Calculations on ordered BePbP1.5Sb0.5 [C2] with r2SCAN meta-GGA yield a mean distance from the Pb site to its 4 nearest neighbours of 2.699 Å. With DFT-LDA, we obtain for cadmium monoxide [Fm-3m] (-2.4% uniaxial deformation along [001]) (remark: without LO-TO splitting) a highest zone-center phonon of 360 cm-1. Experimentally, unstrained CdO (rocksalt, Fm-3m) has a highest zone-centre phonon of 262 cm⁻¹ (infrared measurements). With HSE12s, we obtain for FeCo4Ge3 [P4/mmm] a computed band gap of 0.00 eV. With PET-MAD-S 1.6 (machine-learned potential), we obtain for BaAgGa3 [I-4m2] a lowest optical phonon at the zone centre (negative if imaginary) of 55.52 cm⁻¹. Calculations on Ba2CN2O [R-3m] with MS1 yield a hole mass (harmonic mean over directions) of 1.166 m_e. With DFT-LDA, we obtain for alpha-anhydrous cadmium sulfate (at 4 GPa) a computed band gap of 3.70 eV. Calculations on TiPt2Al [Fm-3m] with HSE06 hybrid DFT yield a volume of 15.1 Å³/atom. With r2SCAN meta-GGA, we obtain for Ta2WN3 [R32] a formation energy of -0.97 eV/atom.